DFT results

1. SrCdCr2O8 (I-4m2): HSE density 4.179 g/cc, average nearest-neighbor distance 1.763 Å, lattice constant a 7.319 Å, c-axis length 6.409 Å, ⟨d_NN⟩ (Cd site, 8-fold coordination) 2.492 Å
2. zirconium gallium phosphide (Zr6GaP2) (P-62m, hexagonal), +1.5% biaxial strain in the (0001) plane: r²SCAN perpendicular strain ε_⊥ along the (0001) normal -1.277 %
3. RhAlCu2 intermetallic (Pmm2, orthorhombic): r²SCAN volume 12.8 Å³ per atom
4. lithium magnesium silicide (Li2MgSi) (F-43m, cubic): AM05 volume 16.0 Å³ per atom
5. face-centered cubic Hf: GGA-PBEsol volume 21.5 Å³ per atom [experimental value: Hf (P63/mmc): volume 22.35 Å³/atom (diffraction)]
6. α-quartz SiO2 (P3_221, trigonal): Vashishta (force field) volume 12.6 Å³ per atom [experimental value: volume 12.56 Å³/atom (298 K, diffraction)]
7. Ti5Co6Cu intermetallic (Immm, orthorhombic): MACE-MPA-0 (machine-learned potential) ΔH_f -0.36 eV atom⁻¹
8. gallium aluminum selenide (GaAlSe3) (Cmc2_1, orthorhombic), +2% uniaxial strain along [001], other dimensions held: HSE06+D3(BJ) calculated band-gap energy 1.66 eV
9. lanthanum bismuth indium oxide (La2Bi2In2O) (I4/mmm, tetragonal): r²SCAN volume 29.5 Å³ per atom
10. CrPdAu6 intermetallic (C2/m, monoclinic): GGA-PBEsol ΔH_f 0.00 eV atom⁻¹
11. ordered Ba0.5Sr0.5Al2O4 (P1, triclinic): DFT-LDA calculated minimum direct band gap 4.331 eV
12. CuPt-ordered GaP0.5As0.5: GFN1-xTB (tight binding) (remark: without LO-TO splitting) ω_max(Γ) 303 cm-1
13. NbAg3 intermetallic (Fm-3m, cubic): MACE-MPA-0 (machine-learned potential) volume 18.3 Å³ per atom
14. In4GaB2P7 (Imm2, orthorhombic): HSEsol calculated minimum direct band gap 0.893 eV
15. VAu5Ag2 intermetallic (I4/mmm, tetragonal): r²SCAN total magnetic moment per atom 0.34 μ_B/atom
16. yttrium lanthanum indium oxide (Y4LaIn3O12) (P-1, triclinic): OFR2 (remark: doubtful: it includes the strain energy of another functional's geometry) ΔH_f -2.85 eV atom⁻¹
17. HfZr2Ag intermetallic (P4/mmm, tetragonal), +2% biaxial strain in the (110) plane, other dimensions held: GGA-PBEsol density of states N(E) averaged over approximately E_F ± 0.2 eV 0.834 states/eV per atom, Fermi-surface average of v_F 2.692 10⁵ m/s, E_strain 11.31 meV atom⁻¹, ⟨σ_∥⟩ (tension positive) 4.516 GPa
18. PbZrP2O8 (C2/m, monoclinic): DFT-LDA (remark: doubtful: it includes the strain energy of another functional's geometry) ΔH_f -2.72 eV atom⁻¹
19. plutonium cobalt carbide (PuCoC2) (Amm2, orthorhombic), +0.75% biaxial strain in the (001) plane: GGA-PBEsol (remark: without LO-TO splitting) ω_max(Γ) 1215 cm-1
20. Hf5IrGa2 intermetallic (I4/mmm, tetragonal): r²SCAN density 13.66 g/cc, average nearest-neighbor distance 2.860 Å, lattice constant a 4.828 Å, c-axis length 12.77 Å, ⟨d_NN⟩ (Hf site, 14-fold coordination) 3.082 Å
21. Sc2SiO5 (Pnma, orthorhombic): rigid-ion Morse (force field) bulk modulus K 152 GPa
22. Ta2MoSe4Te2 (P3m1, trigonal), +4.5% biaxial strain in the (0001) plane: optB88-vdW density of states N(E) averaged over approximately E_F ± 0.2 eV 0.727 states/eV per atom
23. ordered Cd2Ge0.5Si0.5O4 (P2/m, monoclinic): GGA-PBEsol reciprocal of the direction-averaged inverse hole effective mass 2.102 m0
24. C7H3F2N (P2_1/m, monoclinic): PBEsol+D3(BJ) calculated band-gap energy 3.20 eV
25. potassium palladium fluoride (KPdF3) (Pm-3m, cubic): AM05 volume 15.4 Å³ per atom
26. molybdenum nickel gallium sulfide (Mo4NiGaS8) (F-43m, cubic), on the lattice of Cr4NiGaS8: r²SCAN density of states N(E) averaged over approximately E_F ± 0.4 eV 0.457 states/eV per atom, Voigt–Reuss–Hill shear modulus 42.61 GPa, E_VRH 115.1 GPa, c11 173.6 GPa, c12 106.3 GPa, c44 49.88 GPa
27. U2Cu2In intermetallic (P4/mbm, tetragonal): GGA-PBEsol (remark: not the ground state) density of states N(E) averaged over approximately E_F ± 0.2 eV 2.133 states/eV per atom, electron spin polarization in an energy window around E_F 64.17 %, c11 76.02 GPa, c12 163.8 GPa, c13 76.18 GPa, c33 159.9 GPa
28. CHI3 (P6_3, hexagonal), at 3 GPa: r2SCAN+D3(BJ) calculated minimum direct band gap 2.091 eV
29. Ni3PdAu4Bi8 intermetallic (P-3m1, trigonal): r²SCAN density 12.39 g/cc, average nearest-neighbor distance 2.763 Å, lattice constant a 8.774 Å, c-axis length 5.511 Å, ⟨d_NN⟩ (Au site, 8-fold coordination) 2.928 Å
30. PbH2S2 (P-3m1, trigonal): r2SCAN+rVV10 density 4.374 g/cc, average nearest-neighbor distance 1.675 Å, lattice constant a 4.614 Å, c-axis length 5.630 Å, ⟨d_NN⟩ (Pb site, 6-fold coordination) 2.985 Å
31. Pb3F4Br2 (P-3m1): SevenNet-l3i5 (machine-learned potential) volume 25.8 Å³ per atom
32. NiTaF6 (Fm-3m): DFT-LDA density of states N(E) averaged over approximately E_F ± 0.2 eV 0.738 states/eV per atom, electron spin polarization in an energy window around E_F -81.32 %, highest spin moment of any atom 1.026 Bohr magnetons